Simulation summary

rev-vdW-DF2 run on C18H10Cl2 (P-1), at 6 gigapascals finished: theoretical smallest direct gap = 0.827 eV
DD-r²SCANH run on N (P63/mmc), -2% biaxial strain in the (0001) plane finished: theoretical smallest direct gap = 14.44 eV [measured: N2 (Pa-3): optical gap 8.5 eV (film, 6 K, VUV absorption)]